Computed values

Q: What does r2SCAN+SOC give for cubic BaPbNb2O6 (Fm-3m, No. 225) (at p = 7.5 GPa)?
A: The mean atomic volume is 13.1 Å³ per atom.

Q: What does PET-OMat-S (machine-learned potential) give for CaPdH2 (R-3m) (remark: without LO-TO splitting)?
A: The highest-frequency Γ mode without LO–TO splitting is 1844 cm-1.

Q: What does hybrid DFT (HSE06) give for orthorhombic CN (Pnnm, No. 58) (remark: without LO-TO splitting)?
A: The highest-frequency Γ mode without LO–TO splitting is 1401 cm-1.
Measurements on CN (Pbca) find a highest zone-centre phonon of 2340 cm⁻¹ (20 K, Raman spectroscopy).

Task: estimate the DFT (LDA) result for rhombohedral SnInSeS (R3m, No. 160).
Answer: calculated band gap 0.00 eV

Q: What does hybrid DFT (HSE06) give for rhombohedral RbBaSrTlI6 (R3, No. 146)?
A: The calculated band gap is 4.75 eV.

Task: estimate the HSEsol result for trigonal Mg2Zn4SeTe5 (P3m1, No. 156).
Answer: calculated Eg (direct) 1.584 eV

Q: What does DFT (r2SCAN) give for rhombohedral PdNi2Ge4 (R-3m, No. 166)?
A: The mean atomic volume is 15.2 Å³ per atom.

Task: estimate the TM result for HfZr2Co3Ni3Ga3 (Imm2) (remark: doubtful: it includes the strain energy of another functional's geometry).
Answer: formation energy from the elements -0.53 eV atom⁻¹

Q: What does DFT-PBEsol give for tetragonal In3BN2P2 (P-4m2, No. 115)?
A: The formation energy from the elements is 0.05 eV atom⁻¹.

Q: What does PET-MAD-S 1.6 (machine-learned potential) give for tetragonal ordered PtTa0.75Nb0.25 (I4/mmm, No. 139)?
A: The mean atomic volume is 16.2 Å³ per atom.

Task: estimate the DFT (LDA) result for tetragonal Mg2SnSiP4 (I-4, No. 82) (remark: doubtful: it includes the strain energy of another functional's geometry).
Answer: formation energy from the elements -0.36 eV atom⁻¹

Q: What does MACE-MPA-0 (machine-learned potential) give for hexagonal SnAs (P63/mmc, No. 194)?
A: The mean atomic volume is 24.7 Å³ per atom.

Q: What does hybrid DFT (HSE06) give for orthorhombic ordered MgSe0.6Te0.4 (Imm2, No. 44)?
A: The calculated band gap is 2.71 eV.

Task: estimate the hybrid DFT (HSE06) result for trigonal Ga2AlP2As (P-3m1, No. 164) (same cell size and shape as In2AlP2As).
Answer: electronic DOS in a window of about ±0.2 eV centered on the Fermi energy 0.326 states/eV per atom

Task: estimate the r2SCAN+D3(BJ) result for monoclinic MgH4O2Br2 (C2/m, No. 12) (same cell size and shape as MgH4O2I2).
Answer: calculated Eg (direct) 4.807 eV

Q: What does PET-OMAD-S (machine-learned potential) give for monoclinic Pb6S5Te (C2/m, No. 12) (remark: without LO-TO splitting)?
A: The highest-frequency Γ mode without LO–TO splitting is 204 cm-1.

Task: estimate the DFT (r2SCAN) result for tetragonal LaRu2Al2 (I4/mmm, No. 139) (same cell size and shape as LaRu2Ga2).
Answer: ρ0λ along c 9.841 10⁻¹⁶ Ω m²

Task: estimate the rVV10 result for Hf3S2Se3Te (P3m1).
Answer: electronic DOS in a window of about ±0.2 eV centered on the Fermi energy 0.209 states/eV per atom, Voigt–Reuss–Hill shear modulus 21.98 GPa, Young's modulus (Voigt–Reuss–Hill average) 54.48 GPa, C11 106.0 GPa, C12 20.89 GPa and C13 12.10 GPa

Q: What does DFT-PBEsol give for tetragonal Cs2SeF2Br4 (I4/mmm, No. 139)?
A: The conduction-band effective mass is 0.59 m₀.

Q: What does DFT (r2SCAN) give for ZnPt2In (Pmm2) (+1% biaxial strain in the (010) plane) (remark: without LO-TO splitting)?
A: The highest-frequency Γ mode without LO–TO splitting is 193 cm-1.

Task: estimate the DFT (r2SCAN) result for cubic Hf2Ru6C (Fm-3m, No. 225).
Answer: resistivity ρ at 300 K 19.2 micro-ohm cm

Task: estimate the mBEEF result for orthorhombic W2N (Pmmn, No. 59).
Answer: electronic DOS in a window of about ±0.2 eV centered on the Fermi energy 0.301 states/eV per atom

Task: estimate the DFT (r2SCAN) result for cubic AuCaSb (F-43m, No. 216).
Answer: lattice parameter a 6.767 Å, calculated density 7.690 g/cm³, avg. NN distance rNN 2.930 Å and average distance from Sb to its 4 nearest neighbors 2.930 Å

Q: What does DFT (r2SCAN) give for WZ GaAs ((11-20)-plane biaxial strain: -1.5%, cell clamped out of plane)?
A: The avg. NN distance rNN is 2.423 Å, the minimum first-shell coordination distance d_min of As is 2.423 Å and the distance from As to its farthest first-shell neighbor is 2.432 Å.